DFT results

Compound  Space group  System  experimental value  Theory  Remark  Enthalpy of formation [eV/atom]
rhombohedral InO6Ti3  R3, no. 146  -  -  MACE-MPA-0 (machine-learned potential)  -  -2.68
Li6VCl8  Fm-3m  -  -  DFT (PBEsol)  doubtful: it includes the strain energy of another functional's geometry  -1.75
rhombohedral ordered MgS0.5Se0.5  R-3m, no. 166  -  -  RPBE  -  -1.32
triclinic AlGa6O12Sc  P1, no. 1  -  -  DFT (r2SCAN)  -  -2.40
tetragonal Co4Fe  I4/mmm, no. 139  -  -  DFT (PBEsol)  -  0.03
orthorhombic LaLuTe6  Amm2, no. 38  sheet, 1L  -  PBE+D3(BJ)  -  -0.90
cubic CrSi (chromium monosilicide)  P2_13, no. 198  -  formation enthalpy = -53.3 kJ/mol (298 K, Knudsen effusion mass spectrometry)  PET-OMat-S (machine-learned potential)  -  -0.29
t-zirconium(IV) oxide  -  -  ZrO2 (monoclinic, P21/c): formation enthalpy = -258.1 kcal/mol  DFT (r2SCAN)  -  -3.72
S6Sn2Ti  -  sheet  -  PET-OMAD-S (machine-learned potential)  -  -0.69
monoclinic Al2As2GaP  Cm, no. 8  -  -  r2SCAN+D3(BJ)-ATM  -  -0.59
HfTiO4  C2/m  -  HfTiO4 (orthorhombic alpha-PbO2 type, disordered, Pbcn): formation enthalpy = -2034 kJ/mol, or -3.513 eV/atom (powder, 298 K, oxide-melt solution calorimetry with tabulated oxide enthalpies)  DFT (PBEsol)  -  -3.37
rhombohedral boron nitride  -  sheet, 1L  -  MACE-MPA-0 (machine-learned potential)  doubtful: it includes the strain energy of another functional's geometry  -1.28
monoclinic C5Ge3Si4Sn4  Pm, no. 6  -  -  DFT (r2SCAN)  -  0.47
Hf2Zr3CN4  R-3m  -  -  DFT (r2SCAN)  -  -1.85
rock salt lithium bromide  Fm-3m, no. 225  -  formation enthalpy = -350.2 kJ/mol (298 K)  SCAN  -  -1.84
rhombohedral CaGeSi  R3m, no. 160  -  -  DFT (PBE)  -  -0.42